Computed values

With PBEsol, we obtain for cubic perovskite SrNbO₃ (Pm-3m) a longitudinal speed of sound in a polycrystal of 7.210 km/s, a transverse speed of sound in a polycrystal of 3.828 km/s and an elastic Debye temperature of 542.0 K.
With r2SCAN, we obtain for RuGe (Pm-3m) a longitudinal speed of sound in a polycrystal of 5.623 km/s, a transverse speed of sound in a polycrystal of 2.638 km/s and an elastic Debye temperature of 369.5 K.
With PET-OMAD-S (machine-learned potential), we obtain for Ba₂YBiO₆ (Fm-3m) (cell parameters taken from Ba₂YNbO₆) a longitudinal speed of sound in a polycrystal of 5.876 km/s, a transverse speed of sound in a polycrystal of 3.250 km/s and an elastic Debye temperature of 438.1 K.
With GFN1-xTB (tight binding), we obtain for Cu₇Ni (Fm-3m) a longitudinal speed of sound in a polycrystal of 3.597 km/s, a transverse speed of sound in a polycrystal of 1.551 km/s and an elastic Debye temperature of 218.5 K.
With PET-OMAD-S (machine-learned potential), we obtain for ordered ZnTe₀.₇₅Se₀.₂₅ (P-43m) a longitudinal speed of sound in a polycrystal of 3.839 km/s, a transverse speed of sound in a polycrystal of 2.058 km/s and an elastic Debye temperature of 229.4 K.
Calculations on NbRuSb half-Heusler with PET-OMat-S+D3(BJ) (machine-learned potential) yield a longitudinal speed of sound in a polycrystal of 5.527 km/s, a transverse speed of sound in a polycrystal of 2.712 km/s and an elastic Debye temperature of 338.4 K.
With PET-OMAD-S (machine-learned potential), we obtain for titanium nitride (TiN) (Fm-3m) (cell parameters taken from HfN) a longitudinal speed of sound in a polycrystal of 7.359 km/s, a transverse speed of sound in a polycrystal of 4.542 km/s and an elastic Debye temperature of 663.4 K. As measured, unstrained TiN (B1, Fm-3m) has a Debye temperature of 636 K (calorimetric, computed per mole of metal atoms only, low-temperature specific heat).
With MACE-MPA-0 (machine-learned potential), we obtain for cubic HfO2 (Fm-3m) a longitudinal speed of sound in a polycrystal of 6.081 km/s, a transverse speed of sound in a polycrystal of 3.220 km/s and an elastic Debye temperature of 483.6 K. When HfO2 (P21/c) is measured, the Debye temperature is 484 K (polycrystal, from elastic constants, from sonic-resonance elastic moduli).
Calculations on ordered Sn₀.₁₂₅Si₀.₈₇₅C (Pm) with GFN1-xTB (tight binding) yield a longitudinal speed of sound in a polycrystal of 9.915 km/s, a transverse speed of sound in a polycrystal of 5.806 km/s and an elastic Debye temperature of 849.1 K.
With MEAM (force field), we obtain for Ni (Fm-3m) a longitudinal speed of sound in a polycrystal of 5.913 km/s, a transverse speed of sound in a polycrystal of 3.229 km/s and an elastic Debye temperature of 483.4 K. Experiment gives it a longitudinal speed of sound of 5.63 km/s (293 K, isotropic solid), a transverse speed of sound of 2.972 km/s (commercially pure) and a Debye temperature of 440 K (calorimetric, fit at T near theta/2).
With PBE, we obtain for zinc blende Si₀.₅Ge₀.₅ a longitudinal speed of sound in a polycrystal of 6.249 km/s, a transverse speed of sound in a polycrystal of 3.819 km/s and an elastic Debye temperature of 447.2 K.
With PET-OMAD-S (machine-learned potential), we obtain for rock salt barium selenide (Fm-3m) a longitudinal speed of sound in a polycrystal of 3.617 km/s, a transverse speed of sound in a polycrystal of 2.012 km/s and an elastic Debye temperature of 203.3 K.
With SevenNet-0 (machine-learned potential), we obtain for Ca₃PF₃ (Pm-3m) a longitudinal speed of sound in a polycrystal of 6.566 km/s, a transverse speed of sound in a polycrystal of 3.705 km/s and an elastic Debye temperature of 440.1 K.
With SevenNet-0 (machine-learned potential), we obtain for AuBi₂ (Fm-3m) a longitudinal speed of sound in a polycrystal of 2.616 km/s, a transverse speed of sound in a polycrystal of 0.909 km/s and an elastic Debye temperature of 99.57 K.
Calculations on germanium (Ge) (Ia-3) with GFN1-xTB (tight binding) yield a longitudinal speed of sound in a polycrystal of 4.496 km/s, a transverse speed of sound in a polycrystal of 2.514 km/s and an elastic Debye temperature of 294.9 K. Experimentally, Ge (Fd-3m) has a longitudinal speed of sound of 5.18 km/s (293 K) and a transverse speed of sound of 3.1 km/s (293 K). Experimentally, Ge (diamond, Fd-3m) has a Debye temperature of 360 K (mean value).
Calculations on CsCl-type AlCo with PBE yield a longitudinal speed of sound in a polycrystal of 7.280 km/s, a transverse speed of sound in a polycrystal of 4.222 km/s and an elastic Debye temperature of 616.5 K. Experimentally, AlCo (Pm-3m) has a Debye temperature of 630 K (calorimetric, adiabatic low-temperature calorimetry).
Calculations on arsenic monoselenide (AsSe) (Fm-3m) (cell parameters taken from AsTe) with MACE-MPA-0 (machine-learned potential) yield a longitudinal speed of sound in a polycrystal of 3.468 km/s, a transverse speed of sound in a polycrystal of 2.113 km/s and an elastic Debye temperature of 235.0 K.
With MACE-MPA-0 (machine-learned potential), we obtain for V₄Ni₄PbSi₃ (P-43m) a longitudinal speed of sound in a polycrystal of 5.547 km/s, a transverse speed of sound in a polycrystal of 2.822 km/s and an elastic Debye temperature of 383.8 K.
Calculations on aluminum (Al) (Fm-3m) with SevenNet-l3i5 (machine-learned potential) yield a longitudinal speed of sound in a polycrystal of 6.040 km/s, a transverse speed of sound in a polycrystal of 2.538 km/s and an elastic Debye temperature of 335.9 K. Experimentally, it has a longitudinal speed of sound of 6.32 km/s (at 5 MHz), a transverse speed of sound of 3.13 km/s and a Debye temperature of 394 K (fcc).
Calculations on rock salt chromium nitride (Fm-3m) with CHGNet 0.3.0 (machine-learned potential) (remark: not the ground state) yield a longitudinal speed of sound in a polycrystal of 6.036 km/s, a transverse speed of sound in a polycrystal of 2.710 km/s and an elastic Debye temperature of 437.6 K.
With PET-OMAD-S (machine-learned potential), we obtain for sulvanite-type copper tantalum sulfide (cell parameters taken from Cu₃TaSe₄) a longitudinal speed of sound in a polycrystal of 3.467 km/s, a transverse speed of sound in a polycrystal of 2.124 km/s and an elastic Debye temperature of 249.5 K.
Calculations on PtCu3 (Pm-3m) with EAM (force field) yield a longitudinal speed of sound in a polycrystal of 4.135 km/s, a transverse speed of sound in a polycrystal of 1.952 km/s and an elastic Debye temperature of 287.2 K.
Calculations on Mg₄TiN₄ (P-43m) with PET-OMAD-S (machine-learned potential) yield a longitudinal speed of sound in a polycrystal of 8.771 km/s, a transverse speed of sound in a polycrystal of 5.022 km/s and an elastic Debye temperature of 717.4 K.
With EAM (force field), we obtain for Zr₃Al (Pm-3m) a longitudinal speed of sound in a polycrystal of 4.545 km/s, a transverse speed of sound in a polycrystal of 2.015 km/s and an elastic Debye temperature of 240.3 K.